DFT results

Crystal & Symmetry & Case & Functional & Remark & Result & experiment \\
\hline
Cs2MoLiF6 & Fm-3m & - & DFT-PBE & doubtful & harmonic mean of the directional hole effective masses 7.880 m_0 & - \\
monoclinic ordered In$_{0.4}$Al$_{0.6}$As & C2 & - & DFT-r2SCAN & - & harmonic mean of the directional hole effective masses 0.190 m_0 & - \\
tetragonal CrTiN$_{2}$ & P4/mmm & - & DFT-r2SCAN & - & volume per atom 9.3 Å³/atom & - \\
hexagonal HfNbN$_{2}$ & P$\bar{6}$m2 & - & DFT-PBE & without LO-TO splitting & highest-frequency Γ mode without LO–TO splitting 622 1/cm & - \\
orthorhombic Al$_{4}$P$_{2}$AsSb & Pmm2 & at 6 GPa & PBE+D3 & - & electron effective mass m* 0.26 m_0 & - \\
Cd7HgSe6Te2 & Amm2 & - & PET-OMAD-S (machine-learned potential) & - & formation energy -0.46 eV per atom & - \\
NbTiN2 & P4/mmm & +2% biaxial strain in the (100) plane & MACE-MPA-0 (machine-learned potential) & - & volume per atom 10.5 Å³/atom & - \\
minrecordite CaZnC$_{2}$O$_{6}$ & - & - & PET-MAD-S 1.6 (machine-learned potential) & - & volume per atom 10.7 Å³/atom & - \\
rhombohedral Sc$_{4}$In$_{3}$N$_{7}$ & R$\bar{3}$m & R-3m order with 29% unlike pairs & DFT-r2SCAN & doubtful: it includes the strain energy of another functional's geometry & energy relative to the R3m ordering 0.409 meV/atom & - \\
rhombohedral Ga$_{2}$Se$_{2}$Te & R3m & - & MS2 & doubtful: it includes the strain energy of another functional's geometry & formation energy -0.32 eV per atom & - \\
NaAgClBr & R3m & +0.75% biaxial strain in the (0001) plane & DFT-PBEsol & - & static dielectric constant 9.3 & - \\
Sc3SnN & Pm-3m & - & DFT-PBEsol & - & calculated energy gap 0.00 eV & - \\
tetragonal EuCo$_{9}$Si$_{4}$ & I4/mcm & - & PBE+U & - & magnetic moment 0.14 μB per atom & - \\
rhombohedral CdZn$_{4}$SSe$_{4}$ & R3m & - & DFT-PBE & - & calculated lowest direct band-gap energy E$_{dir}$ 0.734 eV & - \\
trigonal ScCu$_{2}$GaO$_{4}$ & P$\bar{3}$m1 & - & DFT-PBEsol & - & formation energy -1.90 eV per atom & - \\
simple cubic Ge & - & - & PW91 & - & volume per atom 20.0 Å³/atom & Ge (Fd-3m): volume 22.63 Å³/atom (diffraction) \\